With mBEEF, we obtain for Sc₂RuIn in P4/mmm (at 3 gigapascals) a density of states within about 0.2 eV of the Fermi energy of 0.346 states/eV per atom and a mean Fermi velocity ⟨v_F⟩ of 5.706 10⁵ m/s.
With MS2, we obtain for HfAgGa in P-6m2 (on the lattice of HfPdGa) a density of states within about 0.2 eV of the Fermi energy of 0.545 states/eV per atom and a mean Fermi velocity ⟨v_F⟩ of 4.691 10⁵ m/s.
With AM05, we obtain for Au₂Cu₃ in I4/mmm (at 12 gigapascals) a density of states within about 0.2 eV of the Fermi energy of 0.284 states/eV per atom.
Calculations on LaRu₂Si₂N in I4/mmm (under uniaxial strain of -3% in the [110] direction) with r²SCAN+SOC yield a density of states within about 0.2 eV of the Fermi energy of 0.291 states/eV per atom, a strain energy of 9.343 meV atom⁻¹ and a stress along the uniaxial loading direction (positive for tension) of -6.467 GPa.
With AM05, we obtain for Sc2HfWO in P4/mmm a density of states within about 0.2 eV of the Fermi energy of 0.575 states/eV per atom.
With WC, we obtain for Zr₂PdAu in Fm3̄m a density of states within about 0.2 eV of the Fermi energy of 1.153 states/eV per atom and a mean Fermi velocity ⟨v_F⟩ of 4.005 10⁵ m/s.
With MS2, we obtain for NiGe in P4/nmm a density of states within about 0.2 eV of the Fermi energy of 0.298 states/eV per atom and a mean Fermi velocity ⟨v_F⟩ of 6.009 10⁵ m/s.
Calculations on Ni2AgSb in Fm-3m with r2SCAN yield a density of states within about 0.2 eV of the Fermi energy of 0.522 states/eV per atom, a mean Fermi velocity ⟨v_F⟩ of 6.200 10⁵ m/s, a free-carrier plasma energy averaged over all directions of 6.210 eV and a ρ_0λ averaged over transport directions of 8.259 10⁻¹⁶ Ω m².
With r²SCAN+D3(BJ), we obtain for ZrNbGe2Sb2 in P4mm (-2% biaxial strain in the (001) plane) a density of states within about 0.2 eV of the Fermi energy of 0.259 states/eV per atom, a strain energy of 12.99 meV atom⁻¹ and an average of the two in-plane principal stresses (tension taken as positive) of -5.404 GPa.
Experiment gives unstrained Mn3Ga (I4/mmm) an ordered moment of 2 μB (powder, for Mn, neutron diffraction). With r²SCAN+rVV10, we obtain for D022-Mn3Ga in I4/mmm (+2% uniaxial strain along [001]) a density of states within about 0.2 eV of the Fermi energy of 0.525 states/eV per atom, a mean Fermi velocity ⟨v_F⟩ of 3.459 10⁵ m/s, a spin polarization near the Fermi level of -66.65 %, a highest spin moment of any atom of 3.758 μ_B, a strain energy of 1.998 meV atom⁻¹ and a stress along the uniaxial loading direction (positive for tension) of 2.513 GPa.
Measurements on unstrained Pd (Fm-3m) find a plasma energy of 6.5 eV (crystalline, Drude range up to 0.16 eV, damping 0.16 eV, optical). With AM05, we obtain for Pd (-0.8% equibiaxial strain in (110)) a density of states within about 0.2 eV of the Fermi energy of 2.190 states/eV per atom, a mean Fermi velocity ⟨v_F⟩ of 3.018 10⁵ m/s, a free-carrier plasma energy averaged over all directions of 7.551 eV, a ρ_0λ averaged over transport directions of 3.997 10⁻¹⁶ Ω m², a strain energy of 1.483 meV atom⁻¹ and an average of the two in-plane principal stresses (tension taken as positive) of -2.088 GPa.
Calculations on NbAuAl₂ in P4/mmm (-1% equibiaxial strain in (100)) with rMS-RPBEl yield a density of states within about 0.2 eV of the Fermi energy of 0.344 states/eV per atom, a mean Fermi velocity ⟨v_F⟩ of 4.944 10⁵ m/s, a strain energy of 2.595 meV atom⁻¹ and an average of the two in-plane principal stresses (tension taken as positive) of -2.449 GPa.
Calculations on V3Pd in Pm-3n (on the lattice of V3Ni) with r2SCAN yield a density of states within about 0.2 eV of the Fermi energy of 1.447 states/eV per atom.
Calculations on CoAu2CuSn2 in Immm (+0.75% uniaxial strain along [100]) with HSE06 (remark: not the ground state) yield a density of states within about 0.2 eV of the Fermi energy of 0.311 states/eV per atom, a spin polarization near the Fermi level of -15.68 % and a highest spin moment of any atom of 2.047 μ_B.
Calculations on Ti₂CO in I4₁/amd with HISS yield a density of states within about 0.2 eV of the Fermi energy of 0.251 states/eV per atom.
With r2SCAN, we obtain for Ba₂GaAl in R3m (+1.5% equibiaxial strain in (0001)) a density of states within about 0.2 eV of the Fermi energy of 0.467 states/eV per atom, a strain energy of 3.765 meV atom⁻¹ and an average of the two in-plane principal stresses (tension taken as positive) of 0.959 GPa.